Simulation summary

formula, space group, system, theory, remark, result, experiment
LuGdSiO5, "P2_1/c, monoclinic", -, PBEsol ΔSCF, -, Stokes shift of the Ce³⁺ emission 0.49 eV, -
Al7Pd16Ta6, "Fm-3m, cubic", C interstitial (C_i), DFT-LDA, -, binding energy of an extra carbon atom to the host lattice 2.61 eV; lattice volume expansion due to a single carbon interstitial 1.0 Å³; change in total magnetic moment of the cell on adding one C atom 0.00 Bohr magnetons, -
Zr9In6N13, "P-3m1, trigonal", -, GGA-PBEsol, -, net magnetization 0.0 μB per atom, -
Sn8Ni23Cr, "Amm2, orthorhombic", -, r²SCAN, -, density ρ 9.63 g/cc; decomposition energy ΔEd (compound minus competing phases) 24 meV per atom; atomization energy per atom 4.38 eV/atom; density of states at the Fermi energy 0.57 per eV per atom, -
Al6Zn8Pd16NbLi, "Fm-3m, cubic", -, r²SCAN, -, density ρ 9.09 g/cc; decomposition energy ΔEd (compound minus competing phases) 42 meV per atom; atomization energy per atom 4.01 eV/atom; density of states at the Fermi energy 0.36 per eV per atom, -
lanthanum(III) molybdate (La2Mo3O12), "C2/c, monoclinic", -, r2SCANh, -, formation energy -2.7 eV/atom, formation enthalpy = -4324 kJ/mol (monoclinic)
Au2TeCl6, "C2/m, monoclinic", -, r2SCAN+rVV10, -, density ρ 4.55 g/cc; decomposition energy ΔEd (compound minus competing phases) 127 meV per atom; atomization energy per atom 2.46 eV/atom, -
Ga2InCu3Ni6, "P-3m1, trigonal", -, r²SCAN, -, formation energy -0.1 eV/atom, -
Nb2BaO4, "Cmm2, orthorhombic", H interstitial (H_i), "the study of a defect (r2SCAN, against HSE06's band edges)", -, "formation energy of the defect with the Fermi level at mid-gap, under growth conditions that favour it 0.68 eV", -
VRhCuO6, "P-42_1m, tetragonal", -, r²SCAN, -, net magnetization 0.0 μB per atom, -
Ga2(SeO4)3, R-3, -, r2SCAN+rVV10, -, formation energy -1.1 eV/atom, Ga2(SeO4)3 (phase not stated): formation enthalpy = -472.8 kcal/mol (298 K)
Li3SiSe4, "P-1, triclinic", -, r2SCAN+rVV10, -, net magnetization 0.0 μB per atom, -
CdSe2O5, "C2/c, monoclinic", -, DD-r2SCANH with spin-orbit coupling, -, lowest direct band-to-band transition energy minus band gap in DD-r2SCANH 0.10 eV, -
Lu2Si2O7, P21/c, -, HSE, -, calculated band gap Eg 6.7 eV, "Lu2Si2O7 (C2/m): optical gap = 7.15 eV (10 K, exciton peak in synchrotron VUV luminescence excitation)"
Ag5Cu (11-21) surface, "P-62m, hexagonal", -, the study of adsorption in HSE06+D4 (starting from r2SCAN's structures), on one of two sides that nearly tie, H adsorption energy (HSE06+D4) -0.08 eV; HSE06-D4 adsorption energy of H relative to that of CO 0.78 eV, -
Rh2CuKSe4, "Cmcm, orthorhombic", -, r2SCAN+rVV10, -, calculated band gap Eg 0.0 eV, -